1. CuRuTi2 [#123]: GGA-PBEsol atomic volume 14.0 A^3/atom
2. rock-salt TiC [#225], 12 GPa: DFT-LDA N(E) within ~0.2 eV of EF 0.146 states/eV per atom
3. AlBP2 [#160], -0.5% isotropic strain within the (11-20) plane: PBE0@PBE theoretical energy band gap 1.76 eV
4. zinc-blende InP [F-43m]: MACE-MPA-0 (machine-learned potential) atomic volume 26.7 A^3/atom [experiment: volume 25.41 Å³/atom (diffraction)]
5. PbMg3Se4 [#215], in the unit cell of Mg3HgSe4: mBJ harmonic average of the effective mass of holes over crystal directions 0.875 mₑ
6. Cs4H3F [#221]: GGA-PBEsol bulk modulus 13 GPa
7. VTiC2 [#123]: PET-OMat-S (machine-learned potential) frequency of the lowest Γ-point optical mode (negative values denote imaginary frequencies) 291.9 cm-1
8. 4H-Ag [#194], -1.5% isotropic strain within the (0001) plane: r2SCAN meta-GGA resistivity–mean free path product in the basal plane 8.149 10⁻¹⁶ Ω m², product of resistivity and electron mean free path along the c direction 8.943 10⁻¹⁶ Ω m², direction-averaged in-plane stress σip (positive for tension) -3.052 GPa
9. Zn2STe [P3m1], +3% biaxial strain in the (0001) plane: Stillinger-Weber (force field) strain energy per atom 23.82 meV/atom, direction-averaged in-plane stress σip (positive for tension) 4.795 GPa
10. Ti2CuAl [P3m1]: PET-MAD-S 1.6 (machine-learned potential) formation energy from the elements -0.06 eV atom⁻¹
11. Ba2N [#166], -1.2% isotropic strain within the (0001) plane: r2SCAN meta-GGA resistivity–mean free path product in the basal plane 25.63 10⁻¹⁶ Ω m², product of resistivity and electron mean free path along the c direction 161.0 10⁻¹⁶ Ω m², strain energy per atom 2.280 meV/atom, direction-averaged in-plane stress σip (positive for tension) -0.796 GPa
12. hcp Cd: GGA-PBEsol resistivity–mean free path product in the basal plane 13.20 10⁻¹⁶ Ω m², product of resistivity and electron mean free path along the c direction 10.54 10⁻¹⁶ Ω m²